Simulation summary

orthorhombic palladium monosilicide(010) slab, thickness t = 8.6 Å by DFT (PBE) => electronic density of states near the Fermi level (within about 0.2 eV) 0.412 states/eV per atom
CoTiSi (space group P$\bar{6}$2m, hexagonal), substitutional Ge on the Si site (next to 3 Co and 6 Ti), 11.1% Ge doping by DFT (PBE) => electronic density of states near the Fermi level (within about 0.4 eV) 0.756 states/eV per atom, spin polarisation near the Fermi level 0.38 %, net spin magnetisation per cell 0.184 μB, maximum site-projected spin moment 0.022 μB
zinc-blende cadmium telluride(110) slab, thickness t = 11.7 Å by Stillinger-Weber (force field) => E$_{surf}$ 0.55 J m-2
MoTa$_{6}$(001) slab (space group C2/m, monoclinic), thickness t = 21.7 Å by r2SCAN meta-GGA (remark: doubtful: it includes the strain energy of another functional's geometry) => E$_{surf}$ 2.97 J m-2
Co$_{3}$Fe$_{2}$(001) slab (space group I4/mmm, tetragonal), thickness t = 7.1 Å by DFT (PBE) => mean nearest-neighbour distance 2.401 Å, separation of the film's two opposite outermost atomic planes 5.492 Å, shortest interatomic distance 2.383 Å
HfZrVN3 (space group P3m1), F substituting for N (next to 3 V and 3 Zr), 16.7% F by DFT (PBE) => spin polarisation near the Fermi level 19.22 %
silver copper sulfide (AgCuS) (space group Pnma, orthorhombic), substitutional Se on the S site, substituted fraction x = 1/8 by HSE06+D3(BJ) => theoretical largest eigenvalue gap in the neighborhood of the Fermi level 1.260 eV, theoretical HOMO-LUMO gap 1.260 eV [measured: undoped AgCuS (room-temperature orthorhombic (beta), Cmc21): band gap 0.9 eV (optical diffuse reflectance)]
Al$_{2}$ScGaO$_{6}$ (space group R3, rhombohedral) by RPBE (remark: doubtful: it includes the strain energy of another functional's geometry) => formation enthalpy -2.55 eV atom⁻¹